At the r²SCAN+rVV10 level, NiAs-type PbPt shows a volume of 22 Å³ per atom. In experiments on it, the volume is 21.49 Å³/atom (diffraction). According to vdW-DF-cx, NbSbS2 (P-6m2) has a volume of 21 Å³ per atom. According to HSE06, NaScTi2O6 (Pmc21) has a volume of 10 Å³ per atom. According to r²SCAN, Ni2P3S (P21) has a volume of 14 Å³ per atom. At the r²SCAN+rVV10 level, LaSbSe (P4/nmm) shows a volume of 28 Å³ per atom. At the r²SCAN level, nickel platinum germanide (NiPtGe) (No. 129) shows a volume of 14 Å³ per atom. According to r²SCAN+rVV10, cesium gold fluoride (Cs$_{2}$AuF) (No. 47) has a volume of 32 Å³ per atom. According to r²SCAN, As$_{6}$CsK$_{2}$P$_{5}$ (No. 1) has a volume of 32 Å³ per atom. According to r²SCAN+rVV10, cubic elpasolite Cl$_{6}$Cs$_{2}$InK has a volume of 32 Å³ per atom. According to r²SCAN+rVV10, LiSH (P4/nmm) has a volume of 16 Å³ per atom. As measured, LiSH (Ama2) has a volume of 15.90 Å³/atom (diffraction). At the r²SCAN+rVV10 level, BrLuS (No. 59) shows a volume of 28 Å³ per atom. According to r²SCAN, sodium magnesium cobalt hydride (NaMgCoH$_{6}$) (No. 156) has a volume of 13 Å³ per atom. According to r²SCAN, GeO$_{4}$Ti (No. 119) has a volume of 11 Å³ per atom. At the r²SCAN level, ordered K$_{1.5}$Li$_{0.5}$BeF$_{4}$ (No. 164) shows a volume of 13 Å³ per atom. At the r²SCAN level, RbCa2Ta3O10 (P4/mmm) shows a volume of 14 Å³ per atom. Experiment gives it a volume of 13.99 Å³/atom (diffraction). At the r²SCAN level, intermetallic ScZrCu$_{2}$ (No. 225) shows a volume of 17 Å³ per atom. At the r²SCAN level, lithium osmium beryllium silicide (LiOs$_{2}$Be$_{7}$Si$_{2}$) (No. 156) shows a volume of 10 Å³ per atom. At the r²SCAN level, MgPdBi (F-43m) shows a volume of 22 Å³ per atom. According to r²SCAN, NaMo6S8 (P-1) has a volume of 20 Å³ per atom. At the r²SCAN+rVV10 level, Cl$_{3}$H$_{2}$K (No. 4) shows a volume of 22 Å³ per atom. At the r²SCAN+rVV10 level, intermetallic CsAu$_{2}$Bi (No. 129) shows a volume of 34 Å³ per atom. According to r²SCAN+rVV10, AgVF6 (R-3) has a volume of 12 Å³ per atom. According to HSE06, lithium iron arsenide (Li$_{4}$FeAs$_{2}$) (No. 28) has a volume of 16 Å³ per atom. According to r²SCAN+rVV10, thallium magnesium telluride (Tl$_{4}$MgTe$_{3}$) (No. 140) has a volume of 30 Å³ per atom. At the r²SCAN+rVV10 level, Br$_{4}$Cl$_{3}$F (No. 38) shows a volume of 27 Å³ per atom. At the r²SCAN level, hafnium niobium gallium carbide (HfNb$_{3}$GaC$_{3}$) (No. 160) shows a volume of 13 Å³ per atom. According to GGA-PBEsol, Ag4TeSe3S4 (P1) has a volume of 23 Å³ per atom. At the r²SCAN+rVV10 level, BrCs$_{4}$F$_{2}$ (No. 166) shows a volume of 40 Å³ per atom. At the r²SCAN+D4 level, CdCu$_{2}$F$_{8}$Ge (No. 65) shows a volume of 13 Å³ per atom. According to r²SCAN, aluminum chromium oxide (Al$_{2}$CrO$_{6}$) (No. 160) has a volume of 11 Å³ per atom. At the r²SCAN+rVV10 level, PdSiTe (No. 29) shows a volume of 20 Å³ per atom. At the r²SCAN+rVV10 level, Ag$_{2}$BaSiTe$_{4}$ (No. 23) shows a volume of 31 Å³ per atom.